Formula; Space group; Case; Method; Remark; Result; measured
Ba₆MgZnS₈; R32; -; PBEsol; -; θD from the mean sound velocity 257.3 K; -
EuMn₂As₂; P3̄m1; -; HSE06; "not the ground state; doubtful"; volume per atom 24.2 Å^3/atom; -
Ga3Al4P6Bi; R3m; -; PBEsol; -; "electronic DOS in a window of about ±0.4 eV centered on the Fermi energy 0.108 states/eV per atom; isotropic shear modulus μ (Hill approximation) 31.17 GPa; modulus of elasticity (Hill average) 82.31 GPa; elastic constant C11 125.1 GPa; elastic constant C12 48.44 GPa; elastic constant C13 50.01 GPa"; -
Ca₂V₂O₇ (calcium pyrovanadate); P1̄; (001) biaxial strain, ε = -1%; HSE06; -; calculated bandgap energy 4.59 eV; unstrained Ca2V2O7 (P-1): band gap 2.67 eV (powder, UV-visible absorption edge)
cubic gallium(III) antimonide; -; +2.25% shear deformation between [110] and [001]; BLYP; -; "strain energy 1.600 meV/atom; shear stress σs 0.701 GPa"; -
Rh₂InSn₃; Fmm2; -; r²SCAN; -; compression modulus 121 GPa; -
Mg₄Al; Immm; -; HSE06; -; volume per atom 21.4 Å^3/atom; -
Sn3AsO4F3; R3; on the lattice of Sn3PO4F3; PBEsol; -; "lowest optical phonon frequency at Γ (imaginary shown as negative) 62.00 cm-1; average electronic part of the relative permittivity 4.056; mean long-wavelength refractive index 2.014; double refraction (ne − no) 0.043"; -
Au₅Cd; P6̄2m; -; LDA; -; volume per atom 17.0 Å^3/atom; -
CdGeN₂ (cadmium germanium nitride); I4̄2d; -; PET-MAD-S 1.6 (machine-learned potential); -; lowest optical phonon frequency at Γ (imaginary shown as negative) 118.4 cm-1; -
BaCaAuBi; F4̄3m; -; HSE06; -; calculated bandgap energy 0.66 eV; -
weberite-type La₃TaO₇; Cmcm; uniaxially strained by +0.5% along [100]; PET-OMat-S (machine-learned potential); -; "strain energy 0.204 meV/atom; uniaxial tensile stress (negative in compression) 0.854 GPa"; -
chalcopyrite magnesium germanium diphosphide; -; -; LDA; -; volume per atom 21.4 Å^3/atom; -
TaNbW₆; P4/mmm; -; PET-OMat-S (machine-learned potential); -; volume per atom 16.6 Å^3/atom; -
VP (vanadium monophosphide); Pnma; -; PBEsol; doubtful; "electron-phonon mass enhancement parameter λ 0.241; average distance an electron travels between collisions at 300 K 6.027 nm"; -
RbSrTlCl₆; P312; -; r²SCAN+D4; without LO-TO splitting; highest optical phonon frequency at Γ 244 cm-1; -